At the r2SCAN+rVV10 level, HgGe$_{3}$Te$_{4}$ (space group Pm$\bar{3}$m) shows a volumetric mass density of 7.27 g/cc, an E$_{compound}$ − E$_{competing}$ phases of 67 meV atom⁻¹, a crystal binding energy relative to isolated atoms of 2.89 eV atom⁻¹ and a DOS(E$_{F}$) of 0.16 per eV per atom.

At the r²SCAN level, double perovskite Ba$_{2}$InSbO$_{6}$ shows a m$_{h}$* along the heaviest direction of 2.07 m0, an energy separation between the highest and second-highest valence bands at the VBM k-point of 0.00 eV, a minimum CB to CB+1 separation ΔE$_{min}$ around the CBM of 3.80 eV, a minimum splitting between the top two valence bands near the VBM of 0.00 eV, a magnitude of the exchange splitting of the conduction band edge of 0.00 eV and an abs(E$_{v}$↑ − E$_{v}$↓) of 0.00 eV.

According to r2SCAN+rVV10, In3AsSe3 (space group P63mc) has an electron density-of-states effective mass of 0.15 m0, an effective electron mass m$_{n}$* in the direction of lowest mass of 0.12 m0, a heaviest principal electron mass of 0.19 m0, a CB to CB+1 separation ΔE at the CBM k-point of 0.65 eV, a density of states effective mass of holes m$_{dh}$ of 2.56 m0 and an effective hole mass m$_{h}$* along the direction of smallest mass of 0.30 m0.

At the HSE level, K2LuScS4 (space group P2/m) shows an E$_{compound}$ − E$_{competing}$ phases of 6 meV atom⁻¹.

According to PBEsol, Reuss's bound at 300 K, HoCoIn5 (space group P4/mmm) has a PBEsol Reuss bulk modulus K$_{R}$ at 300 K of 74.3 GPa.

According to DD-r2SCANH with spin-orbit coupling, SrZrN$_{2}$ (space group P4/nmm) has an excess of the smallest direct bandgap over the fundamental bandgap at the DD-r2SCANH level of 0.00 eV.

At the r2SCAN+rVV10 level, Ti$_{2}$In$_{5}$ (space group P4/mbm) shows a heat of formation of -0.27 eV atom⁻¹.

According to r²SCAN, Ba$_{2}$N (dibarium nitride) (space group R$\bar{3}$m) has a total magnetic moment per atom of 0.00 μ_B/atom.

According to HSE, LuZn$_{3}$AuSe$_{5}$ (space group P3m1) has a theoretical minimum direct energy gap of 1.96 eV.

According to DD-r2SCANH with spin-orbit coupling, KSiPTe (space group Cc) has a theoretical band gap of 2.32 eV.

According to rev-vdW-DF2, KBa$_{3}$F$_{6}$ (space group R$\bar{3}$m) has a volumetric mass density of 3.96 g/cc, an E$_{compound}$ − E$_{competing}$ phases of 49 meV atom⁻¹ and a DOS(E$_{F}$) of 0.09 per eV per atom.

At the r2SCAN, with a core hole level, AuReO$_{4}$ (space group P3$_{1}$21) (element: O) shows an average O 1s core-electron binding energy (CEBE) in the core-hole approach of 529.61 eV and a ΔE$_{B}$ of O 1s (max − min over sites) of 0.75 eV.

At the r²SCAN level, La$_{4}$RuPb$_{12}$ (space group Im$\bar{3}$m) (ISPIN = 1) shows a heat of formation of -0.40 eV atom⁻¹.

In the lab, V2O5 (Pmmn) shows a cohesive energy of 5.56 eV per atom. In the lab, V2O5 (rhombic, Pmmn) shows a density of 3.357 g/cm³ (291 K). According to r²SCAN, V$_{2}$O$_{5}$ (vanadium(V) oxide) (space group I4/m) (ISPIN = 1) has a volumetric mass density of 3.54 g/cc and a crystal binding energy relative to isolated atoms of 5.80 eV atom⁻¹.

At the HSE level, matlockite-type bismuth chloride oxide shows a static dielectric constant ε$_{0}$ of 56.7.

When SnI2O6F2 (P21) is measured, the volume is 14.82 Å³/atom (293 K, diffraction). According to r2SCAN+rVV10, SnI2O6F2 (space group P21) has a mean atomic volume of 14.4 Å³ per atom.

According to r²SCAN, SrTaN2 (space group R-3m) has a heat of formation of -1.21 eV atom⁻¹.

According to r2SCAN+rVV10, Pb$_{4}$Te$_{3}$Se (space group Pm$\bar{3}$m) has a volumetric mass density of 8.12 g/cc, an E$_{compound}$ − E$_{competing}$ phases of 26 meV atom⁻¹ and a crystal binding energy relative to isolated atoms of 3.34 eV atom⁻¹.

At the r²SCAN level, CaB$_{5}$As (space group P4mm) shows a width of the spectral range with hyperbolic behavior of 0.94 eV, a CIELAB chroma of 8, a lightness L* of 70, a colour coordinate a* of 0.00, a b* of 8 and a lowest of the three principal plasma energies of 2.76 eV.

Experimentally, NaYS2 (R-3m) has an optical gap of 4.01 eV (at room temperature, from photoluminescence excitation spectra, on an Eu-doped single crystal). At the GW (G0W0 from r2SCAN) level, NaYS$_{2}$ (sodium yttrium sulfide) (space group R$\bar{3}$m) shows a theoretical band gap of 4.02 eV.

According to r²SCAN, PtCu$_{4}$Zn$_{2}$ (space group Immm) has a heat of formation of -0.20 eV atom⁻¹.

At the HSE level, Y$_{2}$HfO$_{5}$ (space group Cmcm) shows a static dielectric constant ε$_{0}$ of 11.1.

According to PBEsol with the coupling to phonons, Ta$_{2}$Nb (space group Fmmm) has a Sommerfeld coefficient of 18.72 mJ/(mol K²).

At the HSE level, TaIBr$_{2}$F$_{6}$ (space group C2) shows a theoretical band gap of 3.11 eV.